Na3InO3 (P-1, No. 2)
functional: DFT (r2SCAN)
ρ: 3.62 g/cc
energy above the convex hull of competing phases: 57 meV atom⁻¹
cohesive energy: 3.62 eV atom⁻¹

AsTeSe3(1 1 3) (P21/m, No. 11)
functional: r2SCAN+rVV10
surface energy σ: 0.08 J m-2

Al8SiO14 (Pmc21, No. 26)
functional: hybrid DFT (HSE06)
calculated band gap: 5.12 eV

KTlSe (P21/m)
functional: hybrid DFT (HSE06)
magnetization M: 0.00 Bohr magnetons per atom

NiRhTeO6 (P42nm, No. 102), element: Rh
functional: PBEsol+U+V (U and V by linear response)
PBEsol+U+V max. site moment: 1.71 μ_B

RuGa2 (Fddd, No. 70)
functional: r2SCAN+rVV10
lattice thermal conductivity along the a axis at 300 K from the Boltzmann transport equation with r2SCAN: 7.00 W/(m K)
κ_lat,b (300 K, BTE, r2SCAN): 6.74 W/(m K)
r2SCAN BTE lattice thermal conductivity along c at 300 K: 11.33 W/(m K)
κ-weighted median phonon MFP (r2SCAN, BTE, 300 K): 21.7 nm
average LTC at 300 K excluding isotope scattering, from r2SCAN Boltzmann transport calculations: 8.62 W/(m K)
r2SCAN BTE 4ph share of heat-carrying phonon scattering at T = 300 K: 7.2 %
measured: thermal conductivity 7 W/(m K) (polycrystal, 95% dense, 295 K, laser flash)

Na4WO5(1 -1 1) (P-1, No. 2)
functional: DFT (r2SCAN)
ionization potential (IP): 4.66 eV

ZnBeTe2 (I-42d, No. 122), temperature: 600, bands: hse06, carriers: electrons, doping: 19
functional: AMSET without the carriers' screening of phonons (r2SCAN's bands fitted to HSE06's, with spin-orbit coupling)
n-type carrier mobility at 600 K computed with AMSET: 52 cm² V⁻¹ s⁻¹
AMSET electron mobility along the second-best axis at 600 K: 70 cm² V⁻¹ s⁻¹
relative contribution of polar optical phonons to electron scattering in the pure crystal at 600 K: 91 %
Fröhlich scattering rate for electrons in the pristine material at 600 K: 71.1 per ps
electron mobility at n = 10¹⁹ cm⁻³ and 600 K (AMSET): 37 cm² V⁻¹ s⁻¹
electrical conductivity at an electron concentration of 10¹⁹ cm⁻³ and 600 K (AMSET): 60 S/cm